* orthorhombic Mo3B4 in Immm, orthorhombic: r²SCAN current spin polarization (I_maj − I_min)/(I_maj + I_min) 0.0 %, smallest principal value of the plasma frequency tensor 5.02 eV, largest principal plasma frequency 6.65 eV, mean ρλ 8.3 10⁻¹⁶ Ω m², resistivity × electron MFP, best axis 7.0 10⁻¹⁶ Ω m², resistivity scaling figure of merit ρ0 × λ (worst axis) 11.0 10⁻¹⁶ Ω m²
* orthorhombic Cs3LiAg2Te3 in Amm2, orthorhombic: r2SCAN+rVV10 total (electronic + ionic) dielectric constant 7.9
* tetragonal CaNbO2N in P4bm, tetragonal: r2SCAN+rVV10 average volume per atom 12.3 Å3/atom
* tetragonal KAgBi3 in I4mm, tetragonal: r2SCAN with spin-orbit coupling mean spin-splitting energy ⟨ΔE⟩ at EF (r²SCAN) 270 meV
* NaGaTeSe in Cc: r2SCAN+rVV10 E_form -0.84 eV per atom
* trigonal Pd3CuAl6 in P-3m1, trigonal: r²SCAN spectral bandwidth of optical hyperbolicity 0.00 eV, C* (CIE L*C*h) 33, lightness L* 82, a* (redness/greenness) 19, colour coordinate b* 28, minimum principal-axis plasma energy ħω_p,min 5.86 eV
* monoclinic FeRhIr4 in C2/m, monoclinic: r²SCAN average volume per atom 13.8 Å3/atom
* orthorhombic LiCdInO3 in Imm2, orthorhombic: r2SCAN, of the electrons alone refractive index 2.116, optical anisotropy Δn 0.041
* HfW2N in P4/nmm: r²SCAN average volume per atom 13.9 Å3/atom
* RbVB2O6 in Cc: LDA average volume per atom 12.2 Å3/atom
* hexagonal LaSBr in P-62m, hexagonal: HSE06 theoretical band-gap energy 2.42 eV
* monoclinic WTeO5 in P2_1, monoclinic: r²SCAN maximum longitudinal piezoelectric constant e33 3.01 C/m2, maximum longitudinal piezoelectric coefficient d33 114.4 pC/N, largest g33 over all crystal orientations 152.2 mV m/N, maximum shear-mode piezoelectric charge coefficient 282.9 pC/N, maximum electromechanical coupling coefficient k_t² 40.9 %, maximum thickness-shear mode (TSM) coupling k² 82.5 %
* rhombohedral RbK4AgSb2 in R-3m, rhombohedral: a learned potential, quasi-harmonic to first order, on a structure that the potential relaxed and DFT didn't αL (directional avg., 300 K, ML potential) 29.4 10⁻⁶/K, MLIP-predicted mode-averaged Gruneisen parameter at T = 300 K 1.39, thermal pressure coefficient αK_T at 300 K (MLIP) 1.53 MPa/K, linear thermal expansion coefficient along the a axis at 300 K from a machine-learning potential 34.0 10⁻⁶/K, αb (300 K, MLIP) 34.0 10⁻⁶/K, αc (300 K, MLIP) 20.2 10⁻⁶/K
* hexagonal ThRhSi in P6_3/mmc, hexagonal: anisotropic Eliashberg theory in PBEsol anisotropic Eliashberg Tc 13.3 K
* ScOCl in Cmcm: the Bethe-Salpeter equation (on r2SCAN's bands) BSE binding energy of the lowest singlet exciton 1.183 eV, E(first bright exciton) − E(S1) 11 meV, energy of the first non-dark singlet exciton relative to the lowest singlet 11 meV, total oscillator strength f_tot of the first bright exciton 1.87 per nm³, f_osc (first bright exciton, optimal polarization) 5.6 per nm³, exciton singlet–triplet splitting 126.7 meV
* orthorhombic ZnThN2 in Cmcm, orthorhombic: r²SCAN magnetization M 0.00 μB/atom
* monoclinic Al2PBr3 in P2_1/m, monoclinic: r2SCAN+rVV10 magnetization M 0.00 μB/atom
* SnC2O4 in C2/c: r2SCAN+rVV10 (remark: without LO-TO splitting) highest optical phonon frequency at Γ 1653 cm-1
* monoclinic Rb3Li2Zn2Te7 in C2/m, monoclinic: r2SCAN+rVV10 ρ 4.82 g/cm3, cohesive energy (E_coh) 2.73 eV per atom, N(EF) 0.292 per eV per atom
* orthorhombic CsNbMoO6 in Ima2, orthorhombic: r²SCAN magnetization M 0.00 μB/atom
* monoclinic Tl2SnBr2F4 in C2/m, monoclinic: a fit to the RPA's screening (on r2SCAN's bands) inverse range of the dielectric screening 1.23 Å⁻¹
* layered α-LiAlO2: r2SCAN+D4 average volume per atom 7.9 Å3/atom [experiment: LiAlO2 (P41212): volume = 10.43 Å³/atom (345 K, diffraction)]
* hexagonal In2MoS2 in P-6m2, hexagonal: r2SCAN+rVV10 magnetization M 0.00 μB/atom
* hexagonal CaGeB in P-6m2, hexagonal: r2SCAN, for the best-conducting or the mean polarisation (remark: above a zero of ε1 at 1.45 eV that is too damped to count) lowest plasmon resonance energy (max-conductivity or avg. polarization) 15.34 eV